Simulation summary

SrMn2As2 (P-3m1)
functional: DFT-PBEsol
lattice constant a: 4.114 Å
lattice constant c: 7.175 Å
experiment: a = 4.29, c = 7.24 Å (trigonal, corrugated honeycomb Mn layers, single crystal, 5 K, single-crystal neutron diffraction)

orthorhombic CsPbI2Br (#62)
functional: r2SCAN+D3
lattice constant a: 8.978 Å
lattice constant b: 11.625 Å
lattice constant c: 8.605 Å